Computed values

Q: What does vdW-DF-cx give for SnGe4Te4Se [R3m]?
A: The volume is 26.7 Å³ per atom.

Task: estimate the r²SCAN+rVV10 result for triclinic V4O5F7 [P1].
Answer: volume 11.8 Å³ per atom

Q: What does r²SCAN+rVV10 give for NdMg5Sb4 [P-3m1]?
A: The volume is 27.0 Å³ per atom.

Q: What does GGA-PBEsol give for tetragonal Cd9Mg2Sr [I41/amd]?
A: The volume is 22.3 Å³ per atom.

Task: estimate the r²SCAN result for BaPtSn3 [I4mm].
Answer: volume 27.2 Å³ per atom

Q: What does r²SCAN give for cubic BeZr [Pm-3m]?
A: The volume is 15.8 Å³ per atom.

Task: estimate the r²SCAN result for orthorhombic SnAu3Cs2 [Pmma].
Answer: volume 31.4 Å³ per atom

Task: estimate the r²SCANh result for Cu16CdSnB14Se32 [I-4] (no spin).
Answer: volume 17.8 Å³ per atom

Task: estimate the vdW-DF-cx result for rhombohedral Pd3Se4 [R-3m].
Answer: volume 19.1 Å³ per atom

Task: estimate the r²SCAN+rVV10 result for orthorhombic BiGe4Te5 [Immm].
Answer: volume 27.5 Å³ per atom

Q: What does r²SCAN give for rhombohedral InRh3Ca2 [R-3m]?
A: The volume is 19.1 Å³ per atom.

Task: estimate the r²SCAN+U result for Ca8La8Fe8RhSn7O48 [P1].
Answer: volume 12.3 Å³ per atom

Task: estimate the r²SCAN result for rhombohedral NdNaO2 [R-3m].
Answer: volume 15.3 Å³ per atom

Task: estimate the r²SCAN result for trigonal Al2Cu4Ti3 [P-3m1] (no spin).
Answer: volume 13.9 Å³ per atom

Task: estimate the r²SCAN result for C15 W2Hf [Fd-3m].
Answer: volume 18.1 Å³ per atom
In experiments on W2Hf (Fd-3m), the volume is 18.16 Å³/atom (diffraction).

Q: What does r²SCAN+rVV10 give for rhombohedral InBiTe2 [R-3m]?
A: The volume is 32.8 Å³ per atom.

Q: What does r²SCAN give for orthorhombic CoLa3O7 [Cmcm]?
A: The volume is 13.8 Å³ per atom.

Task: estimate the r²SCAN+rVV10 result for Tl3NbTe4 [I-43m].
Answer: volume 35.4 Å³ per atom

Q: What does r²SCAN give for orthorhombic Pt2YGe [Pnma]?
A: The volume is 18.2 Å³ per atom.

Q: What does HSE06+D3 give for orthorhombic AlCdSbTe [Pmm2]?
A: The volume is 30.6 Å³ per atom.

Task: estimate the r²SCAN result for monoclinic Rh2Ac5O12 [C2/m].
Answer: volume 16.6 Å³ per atom

Q: What does r²SCAN give for orthorhombic GaCo9B8C [Cmcm] (no spin)?
A: The volume is 8.1 Å³ per atom.

Task: estimate the r²SCAN+rVV10 result for BaS [Pm-3m].
Answer: volume 27.7 Å³ per atom
In experiments on BaS (Fm-3m), the volume is 32.58 Å³/atom (diffraction).

Q: What does r²SCAN give for Mo5C2 [C2/c]?
A: The volume is 12.9 Å³ per atom.

Task: estimate the r²SCAN result for trigonal Co3MnGe2 [P-3m1].
Answer: volume 11.7 Å³ per atom

Task: estimate the r²SCAN+rVV10 result for monoclinic RuDySr2O6 [C2/m].
Answer: volume 13.6 Å³ per atom

Q: What does DFT-LDA give for hexagonal Ru3LaB2 [P6/mmm]?
A: The volume is 13.0 Å³ per atom.
When Ru3LaB2 (P6/mmm) is measured, the volume is 13.63 Å³/atom (diffraction).

Q: What does rev-vdW-DF2 give for orthorhombic CuCa2 [Pnma]?
A: The volume is 29.4 Å³ per atom.

Q: What does r²SCAN give for orthorhombic Pt4Ge [Cmmm]?
A: The volume is 16.1 Å³ per atom.

Task: estimate the r²SCAN+D4 result for orthorhombic Ge2Se [Cmcm].
Answer: volume 24.8 Å³ per atom

Q: What does r²SCAN give for orthorhombic BiAu3Sr2 [Imm2]?
A: The volume is 27.7 Å³ per atom.

Task: estimate the r²SCAN+rVV10 result for orthorhombic ZnBa2Sb2 [Ibam].
Answer: volume 35.5 Å³ per atom
As measured, it has a volume of 35.37 Å³/atom (200 K, diffraction).